DFT results

SrSb2SnO6 (R3), uniaxial strain ε = +1.5% along [0001] by evGW@r2SCAN => calculated Eg^dir 5.295 eV
stannite Cu2HgGeTe4 (I-42m) by HISS => calculated Eg^dir 0.782 eV, orientationally averaged effective hole mass (harmonic average) 0.154 mₑ
Ti2ZrS4Se2 (P3m1), biaxial ε∥ = -1%, (0001) plane by HSE06+D3(BJ) (remark: doubtful) => calculated Eg^dir 0.599 eV
KAlH2 (Cmcm) by GW (G₀W₀@HSE06) => calculated Eg^dir 2.665 eV
cubic perovskite SrSiO3, uniaxial strain ε = -1.6% along [110] by DFT-r2SCAN => calculated Eg^dir 4.479 eV
HgSiF6 (R-3) by DFT-HSE06 => calculated Eg^dir 5.535 eV
alpha-quartz SiO2, at 4.5 GPa by M06-SX => calculated Eg^dir 8.907 eV; vs measured: SiO2 (P42/mnm) at ambient pressure: optical gap 8.75 eV (single crystal, 290 K, optical absorption threshold)
Sr2Sb2O2S3 (C2/m), biaxial ε∥ = +1.2%, (001) plane by GW (G₀W₀@r2SCAN) => calculated Eg^dir 2.010 eV; vs measured: unstrained Sr2Sb2O2S3 (P21/c): band gap 2.44 eV (powder, diffuse reflectance)
ScAuO2 (R-3m), +3% (0001) biaxial strain, out-of-plane dimension fixed by AM05 => calculated Eg^dir 2.170 eV
SnSi7 (P-4m2) by PBEsol+SOC (remark: doubtful: the gap is so narrow that the bands may be crossed or inverted) => calculated Eg^dir 0.192 eV
GaN (P42/mnm) by DD-r2SCANH => calculated Eg^dir 3.719 eV; vs measured: GaN (P63mc): band gap 3.39 eV (bulk)
Al3N2P (Imm2), +1.6% (001) biaxial strain, out-of-plane dimension fixed by DFT-HSE06 => calculated Eg^dir 0.659 eV
3R-MoSSe (R3m), biaxial ε∥ = +1.5%, (0001) plane by PBE0 => calculated Eg^dir 2.568 eV
Cu3AsS4 (P-43m), +2.4% (001) biaxial strain, out-of-plane dimension fixed by DFT-HSE06 (remark: doubtful) => calculated Eg^dir 0.778 eV; vs measured: unstrained Cu3AsS4 (Pmn21): smallest direct gap 1.44 eV (optical and photocurrent spectra)
HgMg3S2Te2 (P3m1) by HSEsol => calculated Eg^dir 1.282 eV, orientationally averaged effective hole mass (harmonic average) 0.285 mₑ
NaAsSe2 (R-3m) by LC-ωPBE => calculated Eg^dir 6.049 eV; vs measured: NaAsSe2 (gamma, monoclinic Pc): band gap 1.87 eV (powder, 300 K, diffuse reflectance)
LuSeF (P4/nmm), at the lattice parameters of LaSeF by DFT (LDA) => calculated Eg^dir 1.524 eV
CdMgSSe (P-4m2) by MGGAC => calculated Eg^dir 2.940 eV
Cd3In2GaP3Se3 (Cm) by DD-r2SCANH => calculated Eg^dir 1.626 eV
Ca4SSe3 (Cmmm) by WC => calculated Eg^dir 1.987 eV
MgBeGe2P4 (I-4) by DFT-HSE06 => calculated Eg^dir 2.001 eV
CuPS3 (P42/mnm) by DFT-HSE06 => calculated Eg^dir 2.415 eV; vs measured: band gap 2.2 eV (298 K, UV-vis diffuse reflectance)
SnCd4S2Te3 (R3m) by DSH => calculated Eg^dir 1.236 eV
Al4PAsSb2 (R3m) by r2SCAN+D3(BJ) => calculated Eg^dir 0.926 eV